First-principles data

| crystal | symmetry | case | theory | result | experimental value |
|---|---|---|---|---|---|
| Zr2VCN2 | P3m1, no. 156 | - | r²SCAN | density of states within about 0.2 eV of the Fermi energy 0.391 states/eV per atom; Drude plasma energy ħω_p averaged over directions 4.154 eV; in-plane Drude plasma frequency 4.514 eV; Drude plasma energy ħω_p along the c axis 3.318 eV; ρ0λ averaged over transport directions 12.69 10⁻¹⁶ Ω m²; basal-plane resistivity scaling figure of merit (ρ0λ) 10.49 10⁻¹⁶ Ω m² | - |
| CsCl-type ZrRu | - | - | PBEsol | density of states within about 0.2 eV of the Fermi energy 0.307 states/eV per atom; ⟨vF⟩ 6.949 10⁵ m/s; Drude plasma energy ħω_p averaged over directions 4.959 eV; ρ0λ averaged over transport directions 15.74 10⁻¹⁶ Ω m² | - |
| alpha-Sn | - | uniaxial strain ε = +2% along [111] | PBE | density of states within about 0.2 eV of the Fermi energy 0.083 states/eV per atom; strain energy 2.583 meV atom⁻¹; uniaxial normal stress (compression negative) 1.180 GPa | - |
| YPt2 | Fd-3m, no. 227 | - | LDA+SOC | density of states within about 0.2 eV of the Fermi energy 0.511 states/eV per atom | - |
| ordered Ta0.5Nb0.5C | P-6m2, no. 187 | - | r²SCAN | density of states within about 0.2 eV of the Fermi energy 0.791 states/eV per atom; ⟨vF⟩ 3.592 10⁵ m/s; G_Hill 118.1 GPa; VRH-averaged elastic modulus E 312.1 GPa; c11 508.4 GPa; c12 168.8 GPa | - |
| LuAuGe | P63mc, no. 186 | under biaxial strain of +3% in the (0001) plane | PBE | density of states within about 0.2 eV of the Fermi energy 0.158 states/eV per atom | - |
| Al2La | Fd-3m | on the lattice of Mg2La | optB88-vdW | density of states within about 0.2 eV of the Fermi energy 0.780 states/eV per atom | - |
| InB3P4 | P-4m2, no. 115 | - | PBEsol+D3 | density of states within about 0.2 eV of the Fermi energy 0.096 states/eV per atom | - |
| Hf2NbCN2 | I4mm, no. 107 | - | PBEsol | density of states within about 0.2 eV of the Fermi energy 0.290 states/eV per atom; G_Hill 180.0 GPa; VRH-averaged elastic modulus E 447.5 GPa; c11 515.8 GPa; c12 256.1 GPa; c13 110.8 GPa | - |
| hcp Hf | P63/mmc, no. 194 | - | PBE | density of states within about 0.2 eV of the Fermi energy 0.797 states/eV per atom; Drude plasma energy ħω_p averaged over directions 4.164 eV; in-plane Drude plasma frequency 4.105 eV; Drude plasma energy ħω_p along the c axis 4.279 eV; ρ0λ averaged over transport directions 13.81 10⁻¹⁶ Ω m²; basal-plane resistivity scaling figure of merit (ρ0λ) 15.01 10⁻¹⁶ Ω m² | - |
| In2AlP2Sb | P3m1, no. 156 | same cell size and shape as Ga2AlP2Sb | LDA | density of states within about 0.2 eV of the Fermi energy 0.127 states/eV per atom | - |
| BaAlSi | P-6m2, no. 187 | - | r²SCAN | density of states within about 0.2 eV of the Fermi energy 0.476 states/eV per atom; ⟨vF⟩ 4.734 10⁵ m/s; Drude plasma energy ħω_p averaged over directions 3.381 eV; in-plane Drude plasma frequency 3.806 eV; Drude plasma energy ħω_p along the c axis 2.308 eV; ρ0λ averaged over transport directions 22.55 10⁻¹⁶ Ω m² | - |
| AlB2-type TaB2 | P6/mmm, no. 191 | - | PBEsol | density of states within about 0.2 eV of the Fermi energy 0.336 states/eV per atom; ⟨vF⟩ 8.793 10⁵ m/s; G_Hill 215.6 GPa; VRH-averaged elastic modulus E 528.2 GPa; c11 635.1 GPa; c12 142.8 GPa | shear modulus = 228 GPa (powder), Young's modulus = 551 GPa (powder) |
| rock-salt ZrC | Fm-3m, no. 225 | at 4 GPa | PBEsol | density of states within about 0.2 eV of the Fermi energy 0.152 states/eV per atom; ⟨vF⟩ 5.597 10⁵ m/s; G_Hill 177.3 GPa; VRH-averaged elastic modulus E 431.1 GPa; c11 534.1 GPa; c12 111.7 GPa | ZrC (Fm-3m) at ambient pressure: shear modulus = 164.5 GPa, C11 = 470 GPa (roughly, at room temperature, from phonon dispersion curves), C12 = 100 GPa (roughly, at room temperature, from phonon dispersion curves); ZrC (cubic, Fm-3m) at ambient pressure: Young's modulus = 410 GPa |
| bct In | - | uniaxial strain ε = +1.2% along [100] | PBE+D3 | density of states within about 0.2 eV of the Fermi energy 0.454 states/eV per atom; ⟨vF⟩ 14.65 10⁵ m/s; Drude plasma energy ħω_p averaged over directions 10.43 eV; ρ0λ averaged over transport directions 7.143 10⁻¹⁶ Ω m² | unstrained In (I4/mmm): plasma energy = 10.9 eV (unrestricted Drude plus two-Lorentz fit) |
| IrPtNiAl3 | P4mm, no. 99 | - | PBEsol | density of states within about 0.2 eV of the Fermi energy 0.314 states/eV per atom; G_Hill 75.13 GPa; VRH-averaged elastic modulus E 200.9 GPa; c11 287.5 GPa; c12 151.3 GPa; c13 186.6 GPa | - |